Computed values

[DFT-PBE] Mg1 O6 Pb1 Sn2 (No. 146), point defect N_O (3-fold site), site fraction 1/18: lattice constant a = 5.571 Å, lattice constant c = 14.99 Å, mean distance from the doped site to its 3 nearest neighbours = 2.151 Å, change in volume per atom = -0.168 %
[DFT (r2SCAN)] Al2 O5 Si1 (No. 58): lattice constant a = 7.783 Å, lattice constant b = 7.892 Å, lattice constant c = 5.558 Å; vs experiment: a = 7.798, b = 7.903, c = 5.557 Å (298 K, diffraction, on the paper's own axes)
[DFT-PBE] C4 Nb2 Ta1 Ti1 (No. 10): lattice constant a = 5.443 Å, lattice constant b = 3.144 Å, lattice constant c = 5.454 Å
[DFT-PBEsol] InLiO (P4/mmm), Co substituting for Li, 12.5% Co: lattice constant a = 2.939 Å, lattice constant c = 4.641 Å, mean distance from the doped site to its 4 nearest neighbours = 1.883 Å, change in volume per atom = 1.155 %